According to DFT (r2SCAN), ScCo2Zn (space group No. 225) has a largest atomic moment of 1.08 μB, a magnetisation of 0.00 T, a size of the spin polarisation at Fermi level of 0.00 % and a lead of parallel spins over the best other order of -61.8 meV per magnetic atom.
At the DFT (r2SCAN) level, Ru2ZnAl2 (space group I4mm) (remark: the magnetic order is undecided) shows a largest atomic moment of 0.39 μB, a magnetisation of 0.08 T, a size of the spin polarisation at Fermi level of 30 % and a lead of parallel spins over the best other order of 0.0 meV per magnetic atom.
According to DFT (r2SCAN), FeBe2 (space group Fd-3m) has a largest atomic moment of 2.45 μB, a magnetisation of 0.98 T, a size of the spin polarisation at Fermi level of 36 % and a lead of parallel spins over the best other order of 109 meV per magnetic atom. In the lab, FeBe2 (P63/mmc) shows a saturation moment per atom of 0.65 μB (magnetization).
According to DFT (r2SCAN), Fe2CoNiP8 (space group No. 1) (remark: the magnetic order is undecided) has a largest atomic moment of 0.78 μB, a magnetisation of 0.07 T, a size of the spin polarisation at Fermi level of 100 % and a lead of parallel spins over the best other order of 0.0 meV per magnetic atom.
According to r²SCAN+U, CrNbMo2O10 (space group No. 85) has a largest atomic moment of 2.35 μB, a magnetisation of 0.00 T and a lead of parallel spins over the best other order of -9 meV per magnetic atom.
At the r²SCAN+U+rVV10 level, Y2Cu2O5 (space group No. 33) (remark: the magnetic order is undecided) shows a largest atomic moment of 0.67 μB, a magnetisation of 0.00 T and a lead of parallel spins over the best other order of 0.0 meV per magnetic atom.
According to DFT (r2SCAN), Ni4In2RhRuO12 (space group No. 1) has a largest atomic moment of 1.40 μB, a magnetisation of 0.17 T, a size of the spin polarisation at Fermi level of 100 % and a lead of parallel spins over the best other order of -76 meV per magnetic atom.
According to DFT (r2SCAN), Co3Ni5 (space group No. 187) has a largest atomic moment of 2.02 μB, a magnetisation of 1.29 T, a size of the spin polarisation at Fermi level of 71 % and a lead of parallel spins over the best other order of 96 meV per magnetic atom.
According to r²SCAN+U, Ni5Al2O8 (space group No. 71) (remark: the magnetic order is undecided) has a largest atomic moment of 1.73 μB, a magnetisation of 0.17 T and a lead of parallel spins over the best other order of -93 meV per magnetic atom.
At the DFT (r2SCAN) level, WFe42Ge13As2 (space group No. 107) (remark: the magnetic order is undecided) shows a largest atomic moment of 2.81 μB, a magnetisation of 1.75 T, a size of the spin polarisation at Fermi level of 4 % and a lead of parallel spins over the best other order of 0.0 meV per magnetic atom.
According to r²SCAN+U, Zn11Mn6Fe6O32 (space group No. 155) has a largest atomic moment of 4.00 μB, a magnetisation of 0.00 T and a lead of parallel spins over the best other order of -2 meV per magnetic atom.
At the DFT (r2SCAN) level, Ag5Al6O12 (space group P-62m) (remark: the magnetic order is undecided) shows a largest atomic moment of 0.07 μB, a magnetisation of 0.02 T, a size of the spin polarisation at Fermi level of 50 % and a lead of parallel spins over the best other order of 3 meV per magnetic atom.